{"compound": "SnCl₄/α-Al₂O₃(0001) adsorption system, bare surface", "system": "not dissociated, surface concentration 0.73E14 cm-2", "method": "RPBE-D3//r2SCAN+rVV10", "remark": "not checked against measurements; partly dissociated, with a bond stretched by over 18%; at best metastable, as a reacted form is lower in r2SCAN+rVV10", "E_ads (negative for stable adsorption) [eV]": -2.21}
{"compound": "the aqueous cleavage of the Si-Ge bond of Si(GeH3)(OH)2-GeH3 (a cluster model of SiGe) by water (helped by NH3)", "system": "3 further explicit waters, etchant at 1 mol/L, associative path", "method": "LC-ωPBE-D3(BJ)/SMD//B3LYP-D4", "remark": "this method missed its lab check", "reactant-complex free energy at 25 °C, referenced to the free reactants [kJ mol⁻¹]": 10.1, "Gibbs free energy of the first intermediate (adduct) relative to the separated reactants at 25 °C [kJ mol⁻¹]": 58.4, "G_rel of intermediate 2 after bond scission and attachment of a new group to the center (25 °C, reference: separated reactants) [kJ mol⁻¹]": 14.5, "TS3 free energy referenced to the free reactants (H transfer, 25 °C) [kJ mol⁻¹]": 25.1, "relative free energy of the product complex (PC) at 25 °C, with the sum of the isolated reactants set to zero [kJ mol⁻¹]": -77.8}
{"compound": "Pd", "space_group": "Fm-3m", "system": "solute Cd on the (111) surface, unreconstructed, with the A step (close-packed, with a square microfacet), on the vicinal (557) surface with terraces 13.4 Å wide, one Cd per 8.2 Å of step", "method": "r2SCAN+rVV10 on rescaled PBEsol geometries", "remark": "not checked against measurements; run without spin, though the metal is nearly magnetic", "energetic preference for the best step site over the best terrace site (positive for accumulation at steps) [eV]": 0.08, "change in step line energy upon Cd segregation from the terrace to the step edge [meV/Å]": -10, "log10 enrichment factor of the preferred step site over the preferred terrace site from dilute-limit Boltzmann statistics at 25 °C": 1.4, "log10 enrichment factor of the preferred step site over the preferred terrace site from dilute-limit Boltzmann statistics at 200 °C": 0.9, "log10 enrichment factor of the preferred step site over the preferred terrace site from dilute-limit Boltzmann statistics at 400 °C": 0.6}
{"compound": "elementary step CH₂NH₂* + * → CHNH₂* + H* on Al₃Ti(110) with Al termination", "method": "rev-vdW-DF2", "remark": "not checked against measurements", "reaction energy with each species adsorbed separately [eV]": 0.71}
{"compound": "the gas-phase dissociative ionization e⁻ + BClI2 → BI2⁺ + Cl + 2 e⁻", "method": "B2GP-PLYP-D3(BJ)//ωB97X-D3(BJ)", "remark": "not checked against measurements", "E_th (thermochemical, 0 K) [eV]": 11.61}
{"compound": "clean (001)-oriented monoclinic HfO₂ surface", "system": "surface Hf atom (bonded to 6 O, and to Cl of the adsorbate; 1.0 Å below the adsorbate-free surface's top heavy atom) beside reacted MoO2Cl2 (split into ClMoO2 (on Hf and O) and Cl (on Hf)), adsorbed at an areal density of 0.95/nm²", "method": "PBEsol ΔSCF on r2SCAN+rVV10 geometries", "remark": "its lab check passed, but had no case like this; the surface is metastable, as it has a lower form; its calibration, in a metal, may not carry over; other products may be lower; less sure for a transition metal in a compound", "E_B(Hf 4f7/2) (adsorbate-free surface E_vac = 0, calibrated to one experimental line) [eV]": 21.66}
{"compound": "orthorhombic Si₂ON₂", "space_group": "Cmc2₁, no. 36", "system": "substitutional vanadium on the Si site", "method": "DD-RSH-CAM", "V–O nearest-neighbour bond length for charge -2 [Å]": 1.92, "vanadium displacement from the lattice site in the -2 charge state [Å]": 0.32}
{"compound": "aqueous [HfCl4(OH)2]²⁻", "system": "octahedral, singlet", "method": "ωB97M-V/SMD//B3LYP-D4 with no outer waters", "HOMO eigenvalue [eV]": -9.482, "orbital energy of the possibly diffuse LUMO [eV]": 0.679, "continuum solvation free energy ΔG_solv [kJ mol⁻¹]": -721.0, "dipole moment about the center of mass [D]": 2.23}
{"compound": "cubic Cu₁₅Si₄", "space_group": "I-43d, no. 220", "method": "rev-vdW-DF2", "volume per atom [Å³/atom]": 12.0, "experiment": "volume = 11.99 Å³/atom (diffraction)"}
{"compound": "SiMe3(NMe2) adsorbed on bare Ge(100), with buckled dimers (p(2×2))", "system": "not dissociated, surface concentration 0.78E14 cm-2", "method": "r2SCAN+rVV10", "deformation energy of the substrate [eV]": 0.28, "molecular deformation energy on adsorption [eV]": 0.25, "interaction energy (E_int) of the distorted fragments, adsorbate and surface [eV]": -1.98, "ΔE_c,nl on adsorption (nonlocal dispersion term) [eV]": -0.50}
{"compound": "organosilicate glass (SiCOH) with two methyl groups to three Si (modelled as Si27C18O45H54)", "system": "reaction Si-CH3 + H2O → Si-OH + CH4 of one molecule with one Si-CH3 bond, at one 1.84 Å bond picked for a low product, with the attacked Si bonded to 3 O and 1 C, and the leaving C to 3 H and 1 Si at angles of 107°, 112° and 113° to the bond", "method": "PBE0-D3(BJ) on r2SCAN+rVV10 geometries", "remark": "barely checked against measurements; the glass is a bond-switching model; probably about 0.2 eV too low, to judge by coupled cluster on molecules", "transition state energy E_TS (referenced to the free gas and pristine glass) [eV]": 2.04, "activation barrier ΔE‡ referenced to the molecule's most stable precursor state at the bond [eV]": 2.20}
{"compound": "alpha-MoTe₂", "system": "substitutional Hf on the Mo site, under the most favourable growth conditions for the dopant, Δμ_Hf = -2.87 eV and Δμ_Mo = -0.85 eV relative to the elemental phases", "method": "r2SCAN+rVV10 with HSE06 band edges", "remark": "the defect may not keep this charge in a larger cell; not checked against measurements", "E_f(q = +1, E_F = E_VBM) [eV]": 1.38}
{"compound": "the gas-phase dissociative electron attachment e⁻ + WO2(OMe)2 → WO2(OMe)⁻ + OCH3", "method": "r2SCAN-D4//ωB97X-D3(BJ)", "remark": "not checked against measurements", "E_th (thermochemical, 0 K) [eV]": 2.70}
{"compound": "amorphous InGaZnO4 of low density (5.53 g/cm³)", "system": "O atom (bonded to 2 In and 2 Ga; 3.70 Å from the defect) at interstitial H (charge -1; as H on metal; nearest metals Ga at 1.6 Å, Zn at 2.0 Å, Ga at 2.6 Å, Zn at 3.1 Å and In at 3.2 Å)", "method": "HSE06 on r2SCAN geometries", "remark": "such values missed their lab check; a learned potential made the glass; usually not the lowest form at this charge", "¹⁷O quadrupole coupling constant (C_Q) [MHz]": 4.37}
{"compound": "transition state of the gas-phase reaction Al(CH3CH(CH3)O)(CH3)2 + Si(NH2)4 → Al(CH3CH(CH3)O)(CH3)(NH2) + Si(CH3)(NH2)3", "system": "singlet path; second reactant: a molecular model of an amino group; surface modeled: silicon nitride", "method": "ωB97X-D3(BJ)", "remark": "another of the model's groups binds in the highest saddle, which may lie too low", "incipient Si–C bond distance [Å]": 2.53, "Mayer bond index for the forming Si-C bond": 0.34}
{"compound": "bare NiAl(110) surface", "system": "surface Al atom (bonded to 6 Ni and 4 Al, and to N of the adsorbate; 0.1 Å above the adsorbate-free surface's top heavy atom) beside intact adsorbed NH2, adsorbed at an areal density of 1.08/nm²", "method": "RPBE ΔSCF on r2SCAN+rVV10 geometries", "remark": "its lab check passed, but had no case like this", "Al 2p3/2 binding energy shift relative to the substrate peak [eV]": 0.24}
{"compound": "3-layer stack of BN in Ab Bc Cb stacking", "system": "stacking listed bottom to top, anions in uppercase", "method": "optB86b-vdW", "remark": "not checked against measurements", "avg. ESP at layer 2 atoms minus avg. ESP at layer 1 atoms (bottom-up numbering) [mV]": 159.6, "avg. ESP at layer 3 atoms minus avg. ESP at layer 2 atoms (bottom-up numbering) [mV]": -18.0}
{"compound": "gaseous InMe(SH)⁺", "system": "singlet, cation of: methyl(sulfanyl)indium", "method": "ωB97X-D3(BJ)", "Hirshfeld charge of the indium atom [e]": 0.90, "Hirshfeld charge of the methyl ligand [e]": 0.06, "Hirshfeld (stockholder) charge of the sulphanyl (SH) ligand [e]": 0.04}
{"compound": "amorphous In-Ga-Zn-O (In:Ga:Zn = 2:1:2)", "system": "O atom (bonded to 1 Ga and 3 Zn at 1.90 to 2.08 Å), pristine structure from quench run 1", "method": "r2SCAN meta-GGA", "remark": "such values missed their lab check; a learned potential made the glass", "¹⁷O quadrupole coupling constant (C_Q) [MHz]": -2.51, "quadrupolar asymmetry parameter η_Q": 0.87}
{"compound": "gas-phase ligand-exchange reaction VOCl₃ + BH₃ → VH(O)Cl₂ + BH₂Cl", "method": "ωB97X-D3(BJ)", "molar entropy of the transition structure for elementary step 2 of 2 on the singlet PES relative to the separated reactants (298 K, 1 bar) [J/(mol K)]": -149.8, "change in zero-point energy from the free reactants to the transition state of step 2 of 2 on the singlet surface [kJ mol⁻¹]": 13.6}
{"compound": "unmodified cobalt (0001)", "system": "ordered monolayer of the sulfonic acid C8H18O3S (R-SO3H → RSO3* + ½ H2, R = octyl), 1-molecule cell, 3.81 molecules/nm²", "method": "optB88-vdW on rev-vdW-DF2 geometries", "remark": "this kind of calculation missed its lab check; such changes were mostly too negative; noisy by about 0.05 eV", "overlayer-induced change in work function ΔW [eV]": -0.48}
{"compound": "bare Ru(0001)", "system": "reaction Ru(dmbd)(CO)3 → Ru(dmbd)(CO)2* + CO* (Ru(dmbd)(CO)3 = tricarbonyl(2,3-dimethylbutadiene)ruthenium) at a full inhibitor layer of acetic acid (bound by AcOH → C2H3O2* + ½ H2; 7.6 per nm²), less one molecule per cell,, 1.57 nm² cell, gas at 10 Pa", "method": "transition-state theory on optB88-vdW//r2SCAN+rVV10", "remark": "not checked against measurements; a higher saddle may lie on the way; a spectator ligand has slipped on or left its metal; from a constrained structure, not a true saddle; the inhibitors move aside, over an unknown barrier; the product can fall back, so it assumes a further step that takes 1 s; with estimated vibrations", "log₁₀ of the net reaction rate per surface site (s⁻¹) at 150 °C, side reactions ignored": -30.0, "log₁₀ of the net reaction rate per surface site (s⁻¹) at 250 °C, side reactions ignored": -27.3, "log₁₀ of the net reaction rate per surface site (s⁻¹) at 350 °C, side reactions ignored": -25.5}
{"compound": "otherwise bare GaP(001)(2×4) mixed-dimer surface", "system": "reaction H2(g) + CH3* → H* + CH4(g) (exchange with a surface group; the molecule's H atom bonds to the surface group's C atom, and the rest of the molecule stays on the surface) at a surface Ga atom, H on an adjacent P, 2.36 nm² surface cell", "method": "r2SCAN+rVV10", "Bader charge of the reacting Ga atom at the transition state [e]": 0.57, "Bader charge of the reacting C atom at the transition state [e]": -0.39}
{"compound": "wurtzite GaN with Mg on 33.3% of the cation sites and Ta on 16.7% of the cation sites", "system": "stress-free, one quasi-random Ga24Mg16Ta8N48 cell, single domain", "method": "DFT-LDA", "remark": "not checked against measurements", "elastic stiffness C11 [GPa]": 260, "elastic stiffness C12 [GPa]": 124, "elastic stiffness C13 [GPa]": 105, "elastic stiffness C33 [GPa]": 191, "elastic stiffness C44 [GPa]": 72}
{"compound": "CH on Rh(111)", "system": "simulation cell of 1.01 nm² in the surface plane", "method": "rev-vdW-DF2", "eΦ at an adsorbate coverage of 1.0 per nm² [eV]": 5.25, "mean atoms-in-molecules (Bader) net charge per adsorbate at 1.0 per square nanometre [e]": -0.28, "eΦ at an adsorbate coverage of 4.0 per nm² [eV]": 4.77, "mean atoms-in-molecules (Bader) net charge per adsorbate at 4.0 per square nanometre [e]": -0.28, "eΦ at an adsorbate coverage of 6.0 per nm² [eV]": 4.46, "mean atoms-in-molecules (Bader) net charge per adsorbate at 6.0 per square nanometre [e]": -0.28}
{"compound": "[GaCl(OH)(H₂O)₄]⁺ in aqueous solution", "system": "oct., spin mult. 1", "method": "ωB97M-V/SMD//B3LYP-D4 with no outer waters", "IAO charge on Ga [e]": 1.20, "IAO partial charge on coordinated Cl [e]": -0.48, "mean IAO charge of the aqua ligands [e]": 0.21, "net charge of the coordinated OH group in the intrinsic atomic orbital basis [e]": -0.56, "IAO partial charge of the most positively charged hydrogen atom [e]": 0.444}
{"compound": "Si(100)-(2×1), with one H on each dimer atom", "system": "band of the rock of CH3 bonded to N (mixed with the rock of CH3 bonded to C; the higher in wavenumber of 2 such; 2 modes per cell) at the reacting site after the step Si-H* + Hf(NEtMe)4 → Si-Hf(NEtMe)3* + HNEtMe, 1.2 nm² cell", "method": "r2SCAN+rVV10", "remark": "the product may have lower forms", "harmonic freq. (intensity-weighted avg.) [cm-1]": 1241}
{"compound": "gas-phase dissociation IrCp(CO)(PF3) → IrCp(PF3) + CO", "method": "r2SCAN-D4//ωB97X-D3(BJ)", "remark": "not checked against measurements; a ground state's spin is unsure", "dissociation energy at 0 K [eV]": 3.24}
{"compound": "amorphous-state HfF₄", "system": "reaction Hf(NMe2)* + 3 F* → Hf vacancy + HfF3(NMe2)(g) at a top Hf atom (originally bonded to 6 F), lateral cell area of 1.39 nm²", "method": "rev-vdW-DF2//r2SCAN+rVV10", "remark": "not checked against measurements; one site of one small amorphous model", "desorption energy of the etching product [eV]": 2.51}
{"compound": "the gas-phase reaction Si2H6 + H2O → SiH2(SiH3)(OH) + H2", "method": "transition-state theory on ωB97M-V//PBE0-D3(BJ)", "remark": "not checked against measurements; the barrier from the reactants' complex may be much higher", "decadic logarithm of the rate per molecule (s⁻¹) at T = 200 °C with 100 Pa of the co-reactant": -13.4, "decadic logarithm of the rate per molecule (s⁻¹) at T = 300 °C with 100 Pa of the co-reactant": -10.5, "decadic logarithm of the rate per molecule (s⁻¹) at T = 400 °C with 100 Pa of the co-reactant": -8.4}
{"compound": "Si-terminated (112) slab of tetragonal MoSi₂ with Sb substituted at one Si site 0.5 Å below the surface", "method": "BEEF-vdW on rescaled rev-vdW-DF2 geometries", "remark": "the same calculation in rev-vdW-DF2 missed its lab check on pure metals", "substitution energy of Sb for Si (Sb referenced to gas-phase SbH₃ minus 3/2 H₂, Si to solid Si) [eV]": -1.40, "segregation energy relative to the equivalent site 4.4 Å below the surface (negative if this site is favored) [eV]": -1.92}
{"compound": "Mo(110) (clean surface)", "system": "surface Mo atom (bonded to 10 Mo, and to F of the adsorbate; level with the adsorbate-free surface's top heavy atom; one of 5 alike) beside the adsorbed product of the step WF6 → WF5* + F*, adsorbed at an areal density of 0.89/nm²", "method": "r2SCAN+rVV10", "remark": "the product may have lower forms", "minimum Mo–Mo bond length [Å]": 2.65, "d_max(Mo–Mo) [Å]": 3.13, "interatomic distance of the Mo-F bond (substrate to adsorbate) [Å]": 2.28}